First-principles data

At the HSE06+D3(BJ) level, zinc replacing bismuth in BiSb2ScTe6 (space group R3m) (on 1 of 4 sublattice sites) shows a theoretical maximum gap around the Fermi energy of 0.669 eV and a theoretical E_LUMO − E_HOMO of 0.000 eV. According to HSE06 hybrid DFT, hafnium replacing zinc in chalcopyrite P2SnZn (space group I-42d) (on 1 of 8 sublattice sites) has a theoretical maximum gap around the Fermi energy of 1.084 eV, a theoretical E_LUMO − E_HOMO of 0.000 eV and a largest atomic spin magnetic moment of 0.002 Bohr magnetons. When undoped P2SnZn (I-42d) is measured, the band gap is 1.66 eV (298 K, direct). According to r²SCAN+D4+SOC, gallium replacing cadmium in CdP2Si chalcopyrite (Ga doping level: 25%) has a theoretical maximum gap around the Fermi energy of 0.924 eV and a theoretical E_LUMO − E_HOMO of 0.000 eV. When undoped CdP2Si (I-42d) is measured, the band gap is 2.2 eV. At the WC level, the (100) surface of Cd2Hg2MgSe5 (space group I-4m2) (6.5 Å thick) shows an E_vac − E_CBM of 4.21 eV. According to DFT (PBEsol), scandium replacing yttrium in thortveitite-type O7Si2Y2 (on 1 of 6 sublattice sites) has a substitution energy of 0.41 eV. At the SevenNet-0 (machine-learned potential) level, nickel replacing phosphorus (site 2 of 2) in orthorhombic CdP2 (on 1 of 16 sublattice sites) shows a substitution energy of 0.97 eV. At the HSE06 hybrid DFT level, Cu2SiSSe2 (space group Cmc21) shows a formation enthalpy of -0.46 eV/atom. According to SevenNet-0 (machine-learned potential), FeGa7N (space group I4mm) (remark: doubtful: the cell and its end members may not have kept one structure) has a mixing energy relative to Fe8N and Ga8N in the I4/mmm structure of 34.87 meV/atom. According to SOGGA, Nb2S8VW (space group Pmm2) has a DOS near EF (about ±0.4 eV) of 0.508 states/eV per atom and a largest atomic spin magnetic moment of 0.884 Bohr magnetons. According to DFT (PBEsol), the (010) surface of BiOsSe (space group P2_1/c) (12.8 Å thick) has a theoretical electronic band gap of 0.15 eV. At the DFT (PBEsol) level, a neutral H interstitial in FeNi7 (space group I4/mmm) (32-atom cell) shows a DOS near EF (about ±0.4 eV) of 1.117 states/eV per atom, a total spin magnetic moment of the cell of 27.77 Bohr magnetons and a largest atomic spin magnetic moment of 2.795 Bohr magnetons. At the HSE06 hybrid DFT level, cadmium replacing lithium (site 2 of 2) in Br6CsLi2Y (space group P1) (on 1 of 6 sublattice sites) shows a substitution energy of 2.97 eV.